Compound & Space group & Functional & V/N [A^3/atom] & measured \\
\hline
Ca2NiN2 & C2/m & MACE-MPA-0 (machine-learned potential) & 15.4 & Ca2NiN2 (I4/mmm): volume 15.56 Å³/atom (297 K, diffraction) \\
CdI2-type germanium diiodide & P$\bar{3}$m1 & rVV10 & 36.4 & GeI2 (P-6m2): volume 32.94 Å³/atom (diffraction) \\